Simulation summary

Within r2SCAN meta-GGA, Cs2RbWBr6 [Fm-3m] is found to have a volume of 38 Å³/atom. AuAlSnS4 [I-4, tetragonal] was studied in optB86b-vdW, where its volume equals 23 Å³/atom. InTa3B8 [P6/mmm, hexagonal] was studied in r2SCAN+SOC, where its volume equals 11 Å³/atom. Within r2SCAN meta-GGA, SrPd2In [P63/mmc, hexagonal] (-1% uniaxial strain along [11-20]) is found to have a volume of 24 Å³/atom. Within DFT (PBEsol), In2Ga2AsP3 [Pmm2, orthorhombic] is found to have a volume of 23 Å³/atom. Ca4MgSe5 [R-3m, rhombohedral] was studied in HSE06 hybrid DFT, where its volume equals 25 Å³/atom. Cs5ClI4 [Immm, orthorhombic] was studied in MACE-MPA-0 (machine-learned potential), where its volume equals 56 Å³/atom. Within TPSS, HfIr2Cu [P4/mmm, tetragonal] is found to have a volume of 15 Å³/atom. Within PET-OMat-S (machine-learned potential), W2AgRh [Pmm2] is found to have a volume of 16 Å³/atom. Cu2PS4 [I-42m, tetragonal] was studied in DFT (PBEsol), where its volume equals 19 Å³/atom. Within DFT (PBEsol), Y8Si5C [I-4, tetragonal] (-1.2% biaxial strain in the (001) plane) is found to have a volume of 22 Å³/atom. CaSnN2 [I-42d, tetragonal] was studied in DFT (PBEsol), where its volume equals 16 Å³/atom. Within HSE06 hybrid DFT, HfZrHgIn [I4/mmm] (at 15 GPa) is found to have a volume of 19 Å³/atom. NaLi2Sb [R3m] was studied in PET-OMat-S (machine-learned potential), where its volume equals 25 Å³/atom. Cs2H2FCl3 [Fmm2] (+2.4% uniaxial strain along [100]) was studied in r2SCAN meta-GGA, where its volume equals 28 Å³/atom. Within BEEF-vdW, ZrMoS4 [Pmmn, orthorhombic] is found to have a volume of 22 Å³/atom. Na2GaI3 [Immm, orthorhombic] was studied in DFT (PBEsol), where its volume equals 33 Å³/atom. Sc6Co2NiPt3 [I4mm, tetragonal] was studied in DFT (PBEsol), where its volume equals 16 Å³/atom. Pd2InCu3 [P4/mmm, tetragonal] was studied in HSE06 hybrid DFT, where its volume equals 15 Å³/atom. Ti8CO [Fm-3m] was studied in LDA+U, where its volume equals 15 Å³/atom. Within PET-OMAD-S+D3(BJ) (machine-learned potential), SiC [Cmmm, orthorhombic] (at 4 GPa) is found to have a volume of 14 Å³/atom. In experiments on SiC (R3m) at ambient pressure, the volume is 10.33 Å³/atom (diffraction). Within DFT-LDA, InAlP2 [P-4m2, tetragonal] is found to have a volume of 22 Å³/atom. La2PdCuGe2 [P-6m2, hexagonal] (at 6 GPa) was studied in HSE06 hybrid DFT, where its volume equals 21 Å³/atom. Mg2STe [I-42d, tetragonal] (at 1 GPa) was studied in r2SCAN meta-GGA, where its volume equals 27 Å³/atom.